Simulation summary

PBEsol gives InAl5 (space group C2/m) an atomic volume of 17.8 Å³ per atom.
PBEsol gives Sr2Tl2NP (space group Pmmm) a D(E) averaged from about 0.2 eV below to about 0.2 eV above EF of 0.496 states/eV per atom.
PET-OMAD-S (machine-learned potential) predicts that AuAgCd6 (space group R-3m) (remark: without LO-TO splitting) has a maximum zone-center phonon frequency (no LO-TO splitting) of 136 cm⁻¹.
LDA predicts that hexagonal SrSnTe3 (space group #194) has a D(E) averaged from about 0.2 eV below to about 0.2 eV above EF of 0.699 states/eV per atom.
PBE predicts that PbTaGe2 (space group Pmm2) (remark: doubtful) has a D(E) averaged from about 0.2 eV below to about 0.2 eV above EF of 0.400 states/eV per atom.
PBEsol gives Ga5AlAs6 (space group Cm) a calculated Eg^dir of 0.567 eV.
LDA gives trigonal Te (under uniaxial strain of +1.5% in the [11-20] direction, other dimensions fixed) (remark: without LO-TO splitting) a maximum zone-center phonon frequency (no LO-TO splitting) of 125 cm⁻¹. When unstrained Te (P3221) is measured, the highest zone-centre phonon is 142 cm⁻¹ (Raman).
MACE-MPA-0 (machine-learned potential) predicts that Li2MnNbO4 (space group Imma) (+1.5% biaxial strain in the (010) plane) has an atomic volume of 10.7 Å³ per atom.
LDA predicts that rhombohedral Ga5AlP6 (space group #146) (remark: doubtful: it includes the strain energy of another functional's geometry) has an E_f of -0.42 eV atom⁻¹.
PBE gives tetragonal AgIn3 (space group #123) an atomic volume of 24.3 Å³ per atom.
PBE predicts that cubic Al4AsN3 (space group #215) has an atomic volume of 13.3 Å³ per atom.
PBE predicts that SrAl2ZrO6 (space group P4/mmm) (at 6 GPa) has a calculated electronic band gap of 1.75 eV.